KZn4B3O9 (space group P2/c) was studied in MS2, where its unit-cell edge length a equals 6.897 Å, its lattice constant b equals 4.984 Å, its cell parameter along the c axis equals 12.535 Å and its β angle equals 93.38 degrees.

Within DFT-PBEsol, Er-211 (Er211) is found to have a unit-cell edge length a of 11.984 Å, a lattice constant b of 5.580 Å and a cell parameter along the c axis of 7.034 Å. Experiment gives it a = 12.142, b = 5.646, c = 7.107 Å (diffraction, on the paper's own axes).

cerium orthovanadate (space group I41/amd) was studied in revPBE, where its bulk elastic modulus equals 84 GPa. As measured, it has a bulk modulus of 125 GPa (zircon, powder, 300 K, high-pressure synchrotron XRD).

Within B3LYP, chalcopyrite copper aluminum sulfide is found to have a unit-cell edge length a of 5.418 Å and a cell parameter along the c axis of 10.590 Å. In experiments on it, a = 5.323 Å.

Within DFT (LDA), Ruddlesden-Popper strontium orthotitanate is found to have a V/N of 13.0 Å³ per atom. Measurements on it find a volume of 13.58 Å³/atom (diffraction).

infinite-layer NiLaO2 was studied in DFT-PBEsol, where its E_f equals -2.24 eV per atom.

dirhenium heptoxide (space group P212121) was studied in PET-OMat (a learned potential that was trained on PBE), at its own relaxed structure and not DFT's, where its V/N equals 16.6 Å³ per atom. In experiments on it, the volume is 14.38 Å³/atom (diffraction).

phenacite-type dilithium molybdate was studied in r2SCAN+D4, where its static dielectric constant equals 5.2. In the lab, it shows a static permittivity of 5.5 (ceramic, microwave frequency).